First-principles data

Compound	Symmetry	System	Functional	Remark	Result	experiment
NaCl-type LaS	-	-	DFT-PBEsol	-	N(E) within ~0.2 eV of EF 0.541 states/eV per atom; ⟨vF⟩ 7.307 10⁵ m/s; ħω_p (directional average) 5.688 eV; mean ρ0 × λ over crystal directions 11.25 10⁻¹⁶ Ω m²	-
monoclinic ordered Ba0.5Sr0.5TiO3	Cm	uniaxial strain ∥ [010]: -1.5%, transverse dimensions constant	rigid-ion Morse (force field)	doubtful	strain energy 2.158 meV atom⁻¹; uniaxial stress σ (positive in tension) -3.806 GPa	-
monoclinic TiGeSi	C2/c	+2% [001] uniaxial strain	WC	-	N(E) within ~0.2 eV of EF 0.389 states/eV per atom	-
Ba2ZrMoO6	Fm-3m	-	DFT (LDA)	-	net magnetization 0.0 μB per atom	-
monoclinic TaSbO5	Pm	-	PBEsol+U	-	electron effective mass 0.47 m_e	-
monoclinic Ca2Ti2MnO8	C2/m	+2% biaxial strain parallel to (001), zero out-of-plane strain	DFT (r2SCAN)	-	maximum local spin moment 2.522 μ_B	-
orthorhombic LaAu	Cmcm	at 2 GPa	DFT-PBEsol	-	N(E) within ~0.2 eV of EF 0.706 states/eV per atom; ⟨vF⟩ 4.479 10⁵ m/s	-
CoAg2Cu	P-6m2	-0.5% biaxial strain in the (0001) plane	DFT (r2SCAN)	-	net magnetization 0.5 μB per atom	-
orthorhombic W2Nb3	Fmmm	-	PET-OMAD-S (machine-learned potential)	-	enthalpy of formation 0.0 eV atom⁻¹	-
hexagonal Mg7Ti	P-6m2	+1.5% isotropic strain within the (0001) plane	SevenNet-l3i5 (machine-learned potential)	-	strain energy 2.421 meV atom⁻¹; direction-averaged in-plane stress σip (positive for tension) 1.153 GPa	-
monoclinic ordered Hf0.5Zr1.5CN	Cm	-	PET-OMAD-S (machine-learned potential)	-	min. optical phonon freq. at Γ (imag. as negative) 142.5 cm^-1	-
orthorhombic PtGe2	Pnnm	+1% isotropic strain within the (100) plane	DFT-PBE	-	cell parameter a 5.768 angstrom; b 6.344 angstrom; unit cell dimension c 3.009 angstrom; D_calc 10.26 g/cm³; average nearest-neighbor distance ⟨dNN⟩ 2.539 angstrom; minimum first-shell coordination distance d_min of Pt 2.539 angstrom	PtGe2 (Pnnm): a = 5.779, b = 6.197, c = 2.914 Å (diffraction, on the paper's own axes)